Calculated properties

At the DFT-r2SCAN level, orthorhombic ZnMgO2 (space group Cmmm) (+1.6% (001) biaxial strain, out-of-plane dimension fixed) shows a lowest zone-center optical phonon frequency (negative if imaginary) of 80.80 cm⁻¹.

At the DFT-PBEsol level, cubic PtNa2H6 (space group Fm-3m) (+3% (001) biaxial strain, out-of-plane dimension fixed) shows an E_strained − E_unstrained of 2.853 meV atom⁻¹ and an average in-plane stress (tensile positive) of 1.593 GPa.

According to DFT-r2SCAN, TaNbAl10 (space group P312) has a calculated bandgap energy of 0.00 eV.

According to DFT-r2SCAN, monoclinic AlGa2BN4 (space group Cm) has a CBM effective mass of 0.31 m0.

At the PET-MAD-S 1.6+D3(BJ) (machine-learned potential) level, rhombohedral arsenic triiodide (space group R-3) shows a volume per atom of 37.8 A^3/atom. Experiment gives it a volume of 40.19 Å³/atom (diffraction).

At the DFT-PBEsol level, AlB2-type ZrB2 (space group P6/mmm) shows a crystal density of 6.199 g/cm^3, a ⟨dNN⟩ of 2.057 Å, a length of lattice vector a of 3.155 Å, a c-axis lattice parameter of 3.508 Å and an avg. NN distance at the Zr site (12 neighbors) of 2.528 Å. In the lab, ZrB2 (P6/mmm) shows a density of 6.09 g/cm³ (AlB2 type, X-ray density) and a = 3.162, c = 3.523 Å (AlB2 type).

According to MACE-MPA-0 (machine-learned potential), AlInPSb (space group Pmm2) (remark: without LO-TO splitting) has a highest optical phonon frequency at Γ of 360 cm⁻¹.

At the WC level, cubic Y4PTe3 (space group Pm-3m) (remark: doubtful) shows a mean density of states in a window of roughly ±0.2 eV centred on EF of 0.452 states/eV per atom.

At the DFT-PBE level, 4H-silicon (space group P6_3/mmc) shows a crystal density of 2.275 g/cm^3, a ⟨dNN⟩ of 2.367 Å, a length of lattice vector a of 3.864 Å, a c-axis lattice parameter of 12.68 Å and an avg. NN distance at the Si site (4 neighbors) of 2.370 Å. Experimentally, it has a = 3.84, c = 12.59 Å (4H, single crystal, X-ray diffraction). Experimentally, Si (cubic, Fd-3m) has a density of 2.33 g/cm³ (298 K).

At the DFT-r2SCAN level, a 2D slab of Mo3WSSe7 (remark: doubtful) shows a CBM depth below vacuum of 4.09 eV.

According to PET-MAD-S 1.6 (machine-learned potential), rock salt lanthanum bismuthide has an arithmetic mean of the Voigt and Reuss shear moduli of 23.10 GPa, a Hill-averaged Young's modulus of 58.09 GPa, a single-crystal elastic constant C11 of 97.89 GPa, a single-crystal elastic constant C12 of 10.86 GPa and a single-crystal elastic constant C44 of 14.69 GPa.

At the PET-OMat-S (machine-learned potential) level, 4H-ZnS (space group P63mc) (started as P63mc) shows an energy per atom referenced to the R3m structure of -0.01 meV atom⁻¹.

At the DFT-r2SCAN level, cubic perovskite PZO (remark: doubtful: it includes the strain energy of another functional's geometry) shows an enthalpy of formation of -2.71 eV per atom.

At the rVV10 level, Ag (space group Fm-3m) shows a volume per atom of 18.1 A^3/atom. As measured, it has a volume of 17.06 Å³/atom (diffraction).

At the DFT-PBE level, tetragonal MnPt (space group P4/mmm) (+4.5% shear deformation between [100] and [001]) shows a magnetization M of 0.00 μB per atom.

According to PBE+D3(BJ), trigonal Pb2BrI3 (space group P3m1) has a volume per atom of 40.3 A^3/atom.

According to GW (G0W0@PBE), tetragonal CaFBr (space group P4/nmm) (fixed CaFCl cell) has a calculated bandgap energy of 7.45 eV.

According to SCAN, tetragonal TaTiPb2O6 (space group P4/mmm) (+0.8% strain applied along the [110] axis) (remark: doubtful) has a largest on-site spin moment of 0.530 Bohr magnetons.

At the CHGNet 0.3.0+D3(BJ) (machine-learned potential) level, W2Mo2SSe7 (space group Cm) (-1.5% biaxial strain in the (100) plane) shows a volume per atom of 19.2 A^3/atom.

According to DFT (LDA), cubic FeRu (space group Pm-3m) (remark: without LO-TO splitting) has a highest optical phonon frequency at Γ of 187 cm⁻¹.

At the r2SCAN+D3(BJ) level, TeI2 (space group P42/mnm) shows a volume per atom of 49.2 A^3/atom.

At the DFT-PBEsol level, cubic Si5Ge3 (space group P-43m) (-1.5% strain applied along the [110] axis) shows an E_strained − E_unstrained of 2.240 meV atom⁻¹ and a uniaxial stress (tension positive) of -2.269 GPa.

According to RPBE, monoclinic In3BAs4 (space group Pm) (+1.5% strain applied along the [010] axis) has a calculated bandgap energy of 0.00 eV.

According to DFT (LDA), Cu2CdSnO4 (space group P-3m1) (remark: doubtful: the average over energy may be far from the value at the Fermi level itself, and can even change the other way) has a mean density of states in a window of roughly ±0.2 eV centred on EF of 0.535 states/eV per atom.

According to DFT-PBE, monoclinic BaPSe3 (space group P2_1/c) (-0.8% strain applied along the [001] axis) has a reciprocal of the direction-averaged inverse hole effective mass of 1.105 m0, an E_strained − E_unstrained of 0.202 meV atom⁻¹ and a uniaxial stress (tension positive) of -0.263 GPa.

According to DFT-r2SCAN, cubic vacancy-ordered double perovskite rubidium hexaiodostannate has a length of lattice vector a of 11.70 Å, a crystal density of 4.354 g/cm^3 and a ⟨dNN⟩ of 3.157 Å. Experimentally, it has a = 11.6 Å (K2PtCl6 type).

At the rev-vdW-DF2 level, cubic ferrous chloride (space group Fm-3m) (remark: not the ground state; doubtful: the average over energy may be far from the value at the Fermi level itself, and can even change the other way) shows a mean density of states in a window of roughly ±0.2 eV centred on EF of 1.765 states/eV per atom.

At the HSE03 level, a 2D slab of gallium(II) sulfide shows a CBM depth below vacuum of 3.62 eV.

According to DFT-PBE, tetragonal HZO (space group P4/mmm) (fixed HfTiO4 cell) has a calculated minimum direct band gap of 3.715 eV.

According to vdW-DF-cx, hexagonal zinc selenide (biaxially strained by +3% in the (0001) plane) has an E_strained − E_unstrained of 14.45 meV atom⁻¹ and an average in-plane stress (tensile positive) of 3.221 GPa.

According to PET-OMat-S (machine-learned potential), rhombohedral Ru4Ge3C (space group R3) has a volume per atom of 13.8 A^3/atom.

According to DFT-r2SCAN, Co2PdSi6 (space group P-3m1) (remark: doubtful: it includes the strain energy of another functional's geometry) has an enthalpy of formation of -0.34 eV per atom.